Al₂Mo [P6/mmm, #191]; r2SCAN+SOC; average DOS within approximately ±0.2 eV of the Fermi level: 0.513 states/eV per atom; Fermi-surface average of vF: 3.981 10⁵ m/s; G_VRH: 77.38 GPa; E_VRH: 200.9 GPa; elastic modulus C11: 265.0 GPa; elastic modulus C12: 136.5 GPa
Ti [P6/mmm], at 4 GPa; r2SCAN; average DOS within approximately ±0.2 eV of the Fermi level: 0.802 states/eV per atom; Fermi-surface average of vF: 2.253 10⁵ m/s; directionally averaged bare plasma frequency: 2.998 eV; ωp (basal plane): 2.961 eV; c-axis Drude plasma frequency: 3.072 eV; orientationally averaged ρλ figure of merit: 16.30 10⁻¹⁶ Ω m²; vs experimental value: Ti (P63/mmc) at ambient pressure: plasma energy 2.52 eV (Drude fit by eye to infrared optical constants)
Mo₂Ta [I4/mmm, #139]; PBE; average DOS within approximately ±0.2 eV of the Fermi level: 0.437 states/eV per atom; Fermi-surface average of vF: 7.725 10⁵ m/s
rock-salt InSe; r2SCAN; average DOS within approximately ±0.2 eV of the Fermi level: 0.483 states/eV per atom; Fermi-surface average of vF: 8.455 10⁵ m/s; directionally averaged bare plasma frequency: 6.544 eV; orientationally averaged ρλ figure of merit: 10.83 10⁻¹⁶ Ω m²
rock-salt TaC [Fm-3m]; PBE; average DOS within approximately ±0.2 eV of the Fermi level: 0.321 states/eV per atom; Fermi-surface average of vF: 9.445 10⁵ m/s
RuCuAg [P3m1, #156]; WC; average DOS within approximately ±0.2 eV of the Fermi level: 0.946 states/eV per atom; Fermi-surface average of vF: 3.953 10⁵ m/s
GaAlNa [P4/nmm, #129], lattice fixed to that of NaAlSi; PBE; average DOS within approximately ±0.2 eV of the Fermi level: 0.381 states/eV per atom
Mo₃Ta [P4/mmm, #123]; PBEsol; average DOS within approximately ±0.2 eV of the Fermi level: 0.490 states/eV per atom; Fermi-surface average of vF: 6.929 10⁵ m/s; directionally averaged bare plasma frequency: 7.782 eV; ωp (basal plane): 7.774 eV; c-axis Drude plasma frequency: 7.797 eV; orientationally averaged ρλ figure of merit: 7.215 10⁻¹⁶ Ω m²
hcp Zn [P6₃/mmc, #194], at 15 gigapascals; BLYP; average DOS within approximately ±0.2 eV of the Fermi level: 0.178 states/eV per atom; Fermi-surface average of vF: 14.60 10⁵ m/s; directionally averaged bare plasma frequency: 9.277 eV; ωp (basal plane): 8.654 eV; c-axis Drude plasma frequency: 10.41 eV; orientationally averaged ρλ figure of merit: 9.145 10⁻¹⁶ Ω m²; vs experimental value: Zn (P63/mmc) at ambient pressure: plasma energy 10.01 eV, plasma energy 10 eV
cubic antiperovskite AlLa₃N, lattice fixed to that of La₃InN; PBEsol; average DOS within approximately ±0.2 eV of the Fermi level: 0.518 states/eV per atom
TaNb2C3 [P-3m1]; r2SCAN; average DOS within approximately ±0.2 eV of the Fermi level: 0.326 states/eV per atom; G_VRH: 220.2 GPa; E_VRH: 537.4 GPa; elastic modulus C11: 602.6 GPa; elastic modulus C12: 163.8 GPa; elastic modulus C13: 195.5 GPa
CuPt [P6₃/mmc, #194]; r2SCAN; average DOS within approximately ±0.2 eV of the Fermi level: 1.165 states/eV per atom; Fermi-surface average of vF: 2.763 10⁵ m/s; directionally averaged bare plasma frequency: 5.342 eV; ωp (basal plane): 5.010 eV; c-axis Drude plasma frequency: 5.951 eV; orientationally averaged ρλ figure of merit: 7.684 10⁻¹⁶ Ω m²
hcp Ag [P6₃/mmc, #194]; PBE; average DOS within approximately ±0.2 eV of the Fermi level: 0.294 states/eV per atom; Fermi-surface average of vF: 13.08 10⁵ m/s; directionally averaged bare plasma frequency: 8.872 eV; ωp (basal plane): 8.866 eV; c-axis Drude plasma frequency: 8.885 eV; orientationally averaged ρλ figure of merit: 8.651 10⁻¹⁶ Ω m²; vs experimental value: Ag (Fm-3m): plasma energy 9 eV, plasma energy 9.1 eV (Drude model parameter); Ag (phase not stated): plasma energy 9.01 eV (Drude fit to measurements, epsilon infinity taken as 1)
B2 YZn [Pm-3m]; r2SCAN; average DOS within approximately ±0.2 eV of the Fermi level: 0.919 states/eV per atom; Fermi-surface average of vF: 3.780 10⁵ m/s; directionally averaged bare plasma frequency: 4.528 eV; orientationally averaged ρλ figure of merit: 11.05 10⁻¹⁶ Ω m²
Ni₂C [I4/mcm, #140], lattice fixed to that of Ni₂B; LDA (VWN); average DOS within approximately ±0.2 eV of the Fermi level: 0.533 states/eV per atom
Al₂BaSi₂ [I4/mmm, #139]; LDA; average DOS within approximately ±0.2 eV of the Fermi level: 0.255 states/eV per atom
L12 Ni₃Ge, +2.4% uniaxial strain parallel to [111]; LDA (remark: doubtful); average DOS within approximately ±0.2 eV of the Fermi level: 0.472 states/eV per atom
Al₅Pt [P4/mmm, #123]; WC; average DOS within approximately ±0.2 eV of the Fermi level: 0.393 states/eV per atom
Cu3Au-type InSc₃; revPBE; average DOS within approximately ±0.2 eV of the Fermi level: 1.884 states/eV per atom; Fermi-surface average of vF: 1.771 10⁵ m/s
IrMo [P3̄m1, #164]; PBEsol; average DOS within approximately ±0.2 eV of the Fermi level: 0.800 states/eV per atom; Fermi-surface average of vF: 4.818 10⁵ m/s; directionally averaged bare plasma frequency: 6.482 eV; ωp (basal plane): 7.132 eV; c-axis Drude plasma frequency: 4.933 eV; orientationally averaged ρλ figure of merit: 6.981 10⁻¹⁶ Ω m²
AgMo [Cmme]; r2SCAN; average DOS within approximately ±0.2 eV of the Fermi level: 0.549 states/eV per atom; Fermi-surface average of vF: 6.010 10⁵ m/s
MoRu2Al [P4/mmm], on the lattice of TiRu2Al; BLYP; average DOS within approximately ±0.2 eV of the Fermi level: 0.643 states/eV per atom; Fermi-surface average of vF: 3.970 10⁵ m/s
In₂Li₃ [R3̄m, #166]; revPBE; average DOS within approximately ±0.2 eV of the Fermi level: 0.208 states/eV per atom
Al₂CuRh [P4/mmm, #123]; r2SCAN; average DOS within approximately ±0.2 eV of the Fermi level: 0.274 states/eV per atom; Fermi-surface average of vF: 7.688 10⁵ m/s